LiMgHf2Sn2 (space group P-4m2)
functional: PBE
ΔEf: -0.26 eV per atom

SrLa2O4 (space group Fd-3m)
functional: r2SCAN
theoretical min. direct gap: 4.25 eV

ordered Ga1.5Al0.5O3 (space group R3)
functional: HSE06
theoretical E_gap: 5.21 eV
lab value: Ga1.5Al0.5O3 (alloy, monoclinic beta, C2/m): band gap = 5.15 eV (film, XPS energy loss onset)

BaZn2O3 (space group Cmc21)
functional: r2SCAN
average volume per atom: 14.9 Å^3/atom